Calculated properties

With LDA, we obtain for Zr on nitride planes Al·Al·Al·Al·Al·Al·Al·Al·Al·Ga·Ga·Ga on GaN at −2.4% strain, In in channel plane 3 (remark: planes in order from the GaN) a minimum buckling height of the nitride planes of 0.58 Å and a depth of the electron gas of 5.61 Å.

Calculations on ScIr2 [P63/mmc] with DFT-r2SCAN yield a heat of formation of -0.85 eV/atom. In experiments on ScIr2 (Fd-3m), the formation enthalpy is -199 kJ/mol (by direct synthesis calorimetry).